Calculated properties

- monoclinic Sr2FeO3I in Cm: r2SCAN+U net spin moment 0.00 μB per atom
- orthorhombic Y2MgGeO6 in Pmc21: r2SCAN calculated band gap E_g 3.28 eV
- monoclinic NbTeI3 in P2/c: r2SCAN+D3 net spin moment 0.00 μB per atom
- tetragonal Na5AuBi2 in I4/mcm: r2SCAN+rVV10 atomic volume 27.2 Å3/atom
- tetragonal CeOs2Si2 in I4/mmm: r2SCAN net spin moment 0.20 μB per atom
- PbIBr in Pnma: HSEsol calculated E_g (direct) 3.40 eV, calculated density 6.93 g/cm³, E_compound − E_competing phases 9 meV per atom
- rhombohedral NaIF6 in R-3: HSE06 atomic volume 19.7 Å3/atom
- monoclinic CsRu(PO4)2 in C2/m: r2SCAN energy of the lowest non-ferromagnetic order relative to the ferromagnetic state -69 meV per magnetic atom
- hexagonal tantalum oxydichloride (TaOCl2) in P6/mmm: r2SCAN enthalpy of formation -2.05 eV/atom [expt.: TaOCl2 (phase not stated): formation enthalpy -188 kcal/mol (298 K)]
- tetragonal CuAsS2 in I-42d: r2SCANh net spin moment 0.00 μB per atom
- orthorhombic CDP (CsH2PO4) in Fdd2: r2SCAN atomic volume 14.8 Å3/atom [expt.: CsH2PO4 (P21/m): volume 14.67 Å³/atom (diffraction)]
- MgMnF4 in P2/c: r2SCAN+U+rVV10 enthalpy of formation -3.39 eV/atom